DFT results

crystal  symmetry  system  theory  remark  result  experiment
Li₂CaMgAl₂N₄  P1̄, no. 2  -  DFT (r2SCAN)  -  bulk modulus K 115 GPa  -
Gd₈V₇O₂₄  P1̄, no. 2  -  r2SCAN+U  -  cell volume per atom 12 Å³/atom  -
BiSBr  P3̄m1, no. 164  -  rev-vdW-DF2  -  ΔH_f -0.6 eV per atom  BiSBr (Pnma): formation enthalpy -168 kJ/mol, or -0.581 eV per atom (give or take 0.02, at 298 K, from decomposition pressures)
GaGeSe  R-3m  -  vdW-DF-cx  -  cell volume per atom 24 Å³/atom  -
Ti₃SiB₅  Cmcm, no. 63  element: Si  DFT (r2SCAN)  -  surface energy γ of the lowest-energy face in its most stable termination 1.49 J/m^2; WF of the most easily formed facet in its most stable termination 4.46 eV; top-view Si coverage of the most stable facet 81 %  -
V5O12  P21/c  -  r2SCAN+U  -  volumetric swelling on lithium uptake -0.8 %; mean lithium intercalation potential 3.66 V; energy above competing phases after full Li insertion 23 meV per atom; moles of Li atoms taken up per mole of host formula units 1; average binding energy E_b of Li inserted into the lattice voids 3.66 eV  -
Sm₂Ta₂O₇Cl₂  C2/m, no. 12  -  DFT (r2SCAN)  -  ε_elec from r2SCAN 4.51  -
Bi₄Se₅S  C2/m, no. 12  -  r2SCAN+rVV10  -  crystal density 7.06 g cm⁻³; energy relative to competing phases 87 meV per atom; atomization energy per atom 3.03 eV per atom  -
Mg₂Zr₃N₅(015) slab  Immm, no. 71  -  DFT-PBEsol  -  work function φ 2.8 eV  -
TiSi₃₉C₄₀(100) slab  Pm, no. 6  -  DFT (r2SCAN)  may be polar  surface formation energy 3.4 J/m^2  -
Er₁₀ZrCoNi₇Bi₁₁(100) slab  P1, no. 1  -  DFT (r2SCAN)  -  ΔE_ads of undissociated CH₄ at the r²SCAN level -0.21 eV  -
Ti₄AuGa₂Al₉(111) slab  I4/mmm, no. 139  -  DFT (r2SCAN)  -  work function φ 4.5 eV  -
CsPt₅SnTe₂  Cmmm, no. 65  -  DFT (r2SCAN)  -  G-modulus 20 GPa; modulus of elasticity in tension 52 GPa  -
KGdCu₂O₄  P4/mmm, no. 123  -  r2SCAN+U+rVV10, with faces that a learned potential relaxed and DFT didn't  -  E_f (5 nm NP, from slabs relaxed by MLIP, not DFT) -1.806 eV per atom  -
Ni4PtB3  I4/mcm  -  DFT (r2SCAN)  -  ΔH_f -0.1 eV per atom  -
PrAg₁₆Ga₈Al₇Se₃₂  P1, no. 1  -  HSEsol  4f moments left out  magnetization M 0.0 μ_B/atom  -
HgZn3Se4  P-43m  -  r2SCAN+rVV10  -  magnetization M 0.0 μ_B/atom  -
Ti₃Nb₂N₆  Cmmm, no. 65  -  DFT (r2SCAN)  -  cell volume per atom 11 Å³/atom  -
VSbO₅(110) slab  C2/c, no. 15  -  DFT (r2SCAN)  -  surface formation energy 0.8 J/m^2  -
Rb₂NiAl₄Si₂  I4/mmm, no. 139  -  r2SCAN+rVV10  -  bulk modulus K 32 GPa  -
GdCd₇Zn₈GeTe₇Se₈(101̄1) slab  R3m, no. 160  -  r2SCAN+rVV10  perhaps lowered by a distortion  surface formation energy 0.6 J/m^2  -
CaC₂S₂O₆F₆  R3̄, no. 148  -  r2SCAN+U, scaled to measurement  -  photoluminescence (PL) emission energy of divalent manganese from r2SCAN with a Hubbard U correction 2.05 eV  -
ZnAlPSe  P3m1  -  r2SCAN+rVV10  -  magnetization M 0.0 μ_B/atom  -
Ti₁₄Ge₃N₁₂  P6̄m2, no. 187  -  DFT (r2SCAN)  -  cell volume per atom 11 Å³/atom  -